Simulation summary

crystal, space group, case, functional, remark, calculated band gap [eV], experiment
YIn3O6, Pc, -, r²SCAN+D3(BJ), -, 2.5, -
wurtzite gallium(III) phosphide(10-10), P6_3mc, slab thickness = 13.4 Å, HSE06@PBE, -, 2.1, "GaP (P63mc): band gap = 2.19 eV (nanostructure, film, 10 K, photoluminescence excitation)"
tolbachite (CuCl2), C2/m, "sheet, 2 layers", PBE0, -, 3.2, -
SnSi2S2O4, P1, -, HSE06@PBE, -, 3.2, -
cubic Sb2Sn2O7, Fd-3m, -, BLYP, -, 2.2, -
alpha-PbO2-type germanium oxide(100), -, slab thickness = 4.3 Å, PBE, -, 2.3, "bulk GeO2 (rutile, P42/mnm): band gap = 4.68 eV (10 K, optical absorption)"
rhombohedral Sb2SeTe2, R3m, -, LDA, -, 0.2, "Sb2SeTe2 (alloy, R-3m): band gap = 0.38 eV (4.2 K, infrared transmission)"
chalcopyrite magnesium silicon arsenide, -, -, r2SCAN, -, 1.5, optical gap = 1.83 eV (at an unstated temperature)
tetragonal ordered W0.5Mo0.5Si2(001), I4_1/amd, slab thickness = 7.8 Å, PBEsol, -, 0.0, -
C14 TaMn2(10-10), -, slab thickness = 8.2 Å, r2SCAN, doubtful, 0.0, -
hexagonal ordered Hf0.5Zr0.5N, P-6m2, -, r2SCAN, -, 0.0, -
trigonal Pb3C2Ge, P3m1, -, r2SCAN, -, 0.0, -
rhombohedral InAlO3, R3c, -, HSE06@PBE, -, 4.0, -
2H-elemental silver(10-10), -, slab thickness = 14.9 Å, LDA, -, 0.0, "bulk Ag (Fm-3m): band gap = 0 eV (a metal, no gap)"
orthorhombic TaAl(010), Cmmm, slab thickness = 14.8 Å, r2SCAN, -, 0.0, "bulk TaAl (phase not stated): band gap = 0 eV (metallic, no gap)"
B19 WIr, Pmma, "(100) surface, 11.1 Å film", LDA, -, 0.0, -
orthorhombic TaWS4, Pmma, -, WC+SOC, -, 0.0, -
HfZrTiS6, R3, "sheet, 1 layer", r²SCAN+D3(BJ), -, 1.1, -
rhombohedral ordered InSe0.5S0.5, R3m, "sheet, N = 4 layers", r²SCAN+rVV10, -, 1.2, -
beta-gallia(100), C2/m, slab thickness = 6.0 Å, HSE06@PBE, -, 4.0, "bulk Ga2O3 (β, C2/m): optical gap = 4.7 eV (single crystal, (100) face, UV transmission)"
monoclinic Sc2TiSiO7, Cm, -, PBEsol, -, 4.1, -
hexagonal SrIn2P2(11-20), P6_3/mmc, slab thickness = 4.1 Å, PBE, -, 0.6, -
rhombohedral BaNb3O6, R3m, -, r2SCAN, -, 0.0, -
orthorhombic SnGeSSe, Pmc2_1, -, HSE06@PBE, -, 1.0, -